Simulation summary

Q: What does HSE give for Ta<sub>3</sub>W in Immm, no. 71 (under +1.8% shear between [100] and [010])?
A: The calculated VBM–CBM gap is 0.00 eV.

In experiments on ZrS2 (P-3m1), the band gap is 1.78 eV (single crystal, optical absorption).
Task: estimate the GW (G0W0 from HSE06) result for ZrS2 in P63mc.
Answer: calculated VBM–CBM gap 2.19 eV

Task: estimate the HSEsol result for carbon ditelluride (CTe<sub>2</sub>) in Pbcn, no. 60 ((001)-plane biaxial strain: +1.6%, cell clamped out of plane).
Answer: calculated VBM–CBM gap 1.68 eV

Experiment gives CH4N2O (P-421m) an optical gap of 6.18 eV (optical data).
Task: estimate the HSE12s result for urea (CH4N2O) in P-421m.
Answer: calculated VBM–CBM gap 6.82 eV

Q: What does HSE06@PBE give for HgZn<sub>3</sub>S<sub>3</sub>Se in P3m1, no. 156?
A: The calculated VBM–CBM gap is 1.08 eV.

Task: estimate the DD-r2SCANH result for SrPdBr<sub>6</sub> in R-3, no. 148.
Answer: calculated VBM–CBM gap 2.09 eV

Q: What does PBE0-1/3 give for Ti2RuNiBi2 in I-42d (-0.8% biaxial strain in the (001) plane)?
A: The calculated VBM–CBM gap is 1.62 eV.

Task: estimate the HSE result for VTi<sub>2</sub>Si<sub>2</sub>C<sub>5</sub> in P3m1, no. 156 (+3% biaxial strain parallel to (11-20)).
Answer: calculated VBM–CBM gap 0.00 eV